{"formula": "AlSc₂Mg", "case": "(110) surface slab, about 7 Å thick, with Zn for the outermost Mg", "xc": "DFT-PBE", "WF [eV]": 3.96}
{"formula": "mercury(II) sulfide (HgS)", "sg": "P3₂21, No. 154", "case": "Bi dopant on a S site (BiS), 1 in 12", "xc": "DFT-r2SCAN", "computed E_gap (HOMO-LUMO) [eV]": 0.667}
{"formula": "AlGaP₂", "sg": "P3m1, No. 156", "case": "(11-20) facet, 3.9 Å film", "xc": "LAK", "EA [eV]": 3.64}
{"formula": "Si₃Sn₂Ge", "sg": "Cm, No. 8", "xc": "PET-OMat-S (machine-learned potential)", "G_VRH [GPa]": 38.25, "Young's modulus (Voigt–Reuss–Hill average) [GPa]": 94.13, "highest Gamma-point phonon wavenumber of the calculated cell [cm-1]": 445.8, "enthalpy of mixing ΔH_mix from the Cm end members SiGe and SiSn [meV per atom]": 4.144, "isotropic Poisson ratio (VRH)": 0.231, "estimated Vickers hardness (empirical correlation) [GPa]": 5.776}
{"formula": "GeSiO4", "sg": "P-421m", "xc": "CHGNet 0.3.0+D3(BJ) (machine-learned potential)", "average volume per atom [Å^3/atom]": 8.7}
{"formula": "boron nitride (BN)", "sg": "Fmm2, No. 42", "case": "neutral H interstitial (Hᵢ), 24-atom cell, B-rich", "xc": "rev-vdW-DF2", "E_f [eV]": 3.15}
{"formula": "AgNaGeS₃", "sg": "P2₁, No. 4", "xc": "rSCAN", "remark": "doubtful: it includes the strain energy of another functional's geometry", "enthalpy of mixing ΔH_mix from the Cmc21 end members Ag₂GeS₃ and Na₂GeS₃ [meV per atom]": 6.213}
{"formula": "silver tetrafluoroaurate (AgAuF₄)", "sg": "I4/mcm, No. 140", "experiment": "a = 5.791, c = 10.817 Å (diffraction)", "xc": "DFT (LDA)", "unit-cell parameter a [Å]": 5.523, "cell length c [Å]": 10.59}